DFT results

Within optB86b-vdW, monoclinic Si2O2NF (Cc) is found to have a volume of 13.0 Å³/atom.
tetragonal CsCuH4 (cesium copper hydride) (P4/mmm) was studied in DFT (r2SCAN), where its energy of formation equals 0.05 eV/atom.
Measurements on TeO2 (P41212) find a volume of 14.66 Å³/atom (diffraction). Within DFT (r2SCAN), α-TeO2 (P41212) is found to have a volume of 15.1 Å³/atom.
Within DFT (r2SCAN), monoclinic Ni9Zn7B4 (nickel zinc boride) (Pm) is found to have a volume of 10.5 Å³/atom.
tetragonal GdPt2BeSi (gadolinium platinum beryllium silicide) (I4mm) was studied in DFT (r2SCAN), where its calculated band gap equals 0.00 eV.
OsBe5 (F-43m) was studied in DFT (r2SCAN), where its energy of formation equals -0.18 eV/atom.
Experimentally, CoPS (pyrite-type derivative) has a density of 5.08 g/cm³ (298 K, tetragonal, X-ray density). Within DFT (PBE), orthorhombic CoPS (Pmn21) is found to have a density of 4.97 g/cm³, an energy above competing phases of 7 meV/atom and a cohesive energy of 4.44 eV/atom.
orthorhombic Tl2NiTe2 (thallium nickel telluride) (Pbam) was studied in r2SCAN+rVV10, where its volume equals 27.7 Å³/atom.
Within DFT (r2SCAN), monoclinic MnNiPdZn2 intermetallic (P2/m) is found to have a density of 8.85 g/cm³, an energy above competing phases of 42 meV/atom, a cohesive energy of 3.33 eV/atom and a states at Fermi level of 0.31 per eV per atom.
Measurements on CrSe (P63/mmc) find a density of 6.1 g/cm³. tetragonal CrSe (chromium selenide) (P4/nmm) was studied in DFT (PBEsol), where its density equals 5.88 g/cm³ and its states at Fermi level equals 0.67 per eV per atom.
Within DFT (r2SCAN), rhombohedral RbCu4As2 (rubidium copper arsenide) (R-3m) (spin-unpolarized) is found to have a shear modulus of 21 GPa and a Young's modulus of 56 GPa.
monoclinic Tl2SnS3 (thallium tin sulfide) (P21/m) (element: Sn) was studied in DFT (r2SCAN), where its range of the isomer shifts of ¹¹⁹Sn's sites equals 0.00 mm/s and its quadrupole splitting of ¹¹⁹Sn equals 0.34 mm/s.